We ran HSE06 on rhombohedral Sc2ZnAl3 in #166 ((0001) biaxial strain, ε∥ = +1.5%, ε⊥ = 0) and found that its N(E) within ~0.2 eV of EF is 0.562 states/eV per atom, its strain energy is 5.579 meV atom⁻¹ and its average in-plane stress (tensile positive) is 3.213 GPa.

When Cu2Zn3 in P-3m1 (on the lattice of Cu2Al3) is calculated with rSCAN, the N(E) within ~0.2 eV of EF is 0.342 states/eV per atom.

We ran r2SCAN+rVV10 on gray arsenic (-3% uniaxial strain parallel to [11-20]) and found that its N(E) within ~0.2 eV of EF is 0.106 states/eV per atom, its strain energy is 5.403 meV atom⁻¹ and its stress along the uniaxial loading direction (positive for tension) is -2.493 GPa.

When SrLa in P4/nmm is calculated with HSE06, the N(E) within ~0.2 eV of EF is 1.021 states/eV per atom.

When L12 FePd3 (pressurized to 10 GPa) is calculated with r2SCAN+SOC, the N(E) within ~0.2 eV of EF is 0.628 states/eV per atom, the max. atomic spin moment ms is 3.463 μB and the magnitude of the largest atomic orbital magnetic moment is 0.057 μB. Experimentally, FePd3 (Pm-3m) at ambient pressure has an ordered moment of 3 μB (for Fe, neutron diffraction).

When WAlO4 in Cmmm (+3.6% biaxial strain in the (010) plane, other dimensions held) is calculated with PBEsol, the N(E) within ~0.2 eV of EF is 0.244 states/eV per atom, the strain energy is 48.53 meV atom⁻¹ and the average in-plane stress (tensile positive) is 19.86 GPa.

We ran HSEsol on cubic rhenium(VI) oxide and found that its N(E) within ~0.2 eV of EF is 0.177 states/eV per atom and its mean magnitude of the group velocity on the Fermi surface is 10.71 10⁵ m/s.

When cubic platinum monogermanide (PtGe) in #198 is calculated with PBEsol, the N(E) within ~0.2 eV of EF is 0.333 states/eV per atom.

When orthorhombic SnGe in #53 is calculated with HSEsol (remark: doubtful: the k-mesh, or the interpolation on it, may be too coarse), the N(E) within ~0.2 eV of EF is 0.033 states/eV per atom.

We ran rSCAN on rhombohedral YZr2 in #166 and found that its N(E) within ~0.2 eV of EF is 1.298 states/eV per atom and its mean magnitude of the group velocity on the Fermi surface is 2.616 10⁵ m/s.

When tetragonal Ti2PdCu in #123 (lattice fixed to that of Sc2PdCu) is calculated with AM05, the N(E) within ~0.2 eV of EF is 1.605 states/eV per atom, the mean magnitude of the group velocity on the Fermi surface is 1.968 10⁵ m/s and the max. atomic spin moment ms is 0.001 μB.

We ran HSE06 on TaNb2Cr2Mo in Cmmm (+2.4% biaxial strain in the (010) plane, other dimensions held) and found that its N(E) within ~0.2 eV of EF is 0.659 states/eV per atom, its strain energy is 27.88 meV atom⁻¹ and its average in-plane stress (tensile positive) is 11.27 GPa.